Computed values

Task: estimate the PET-OMat-S (machine-learned potential) result for Sc2FeC2 [C2/m, monoclinic] (remark: without LO-TO splitting).
Answer: highest-frequency Γ mode without LO–TO splitting 723 cm⁻¹

Task: estimate the r2SCAN+D3(BJ) result for C2N2Se [Cmce, orthorhombic] (P = 6 GPa).
Answer: wavenumber of the lowest-lying optical phonon at the Brillouin zone centre (negative if imaginary) -25.43 cm⁻¹

Q: What does vdW-DF-cx give for Ga2BPAs2 [Imm2]?
A: The computed Eg (direct) is 0.596 eV.

Measurements on TiAu (Pm-3m) find a volume of 17.23 Å³/atom (diffraction).
Task: estimate the r2SCAN result for B2 TiAu [Pm-3m].
Answer: cell volume per atom 17 Å^3/atom

Task: estimate the LAK result for Sr3In2O6 [I4/mmm, tetragonal].
Answer: electron effective mass 0.35 m₀

Task: estimate the TM result for Ti3WCu2 [P4/mmm, tetragonal].
Answer: cell volume per atom 15 Å^3/atom

Q: What does r2SCAN give for Bi2CN2O2 [P-3m1, trigonal] ((10-10) plane strained biaxially by -2.4%)?
A: The energy difference ΔE with respect to the unstrained lattice is 9.149 meV/atom and the mean in-plane stress σ∥ (positive = tensile) is -3.761 GPa.

Task: estimate the MS-B86bl result for Cs2CrBr6 [Fm-3m, cubic] (+1% [110] uniaxial strain).
Answer: magnetic moment 0.3 μ_B/atom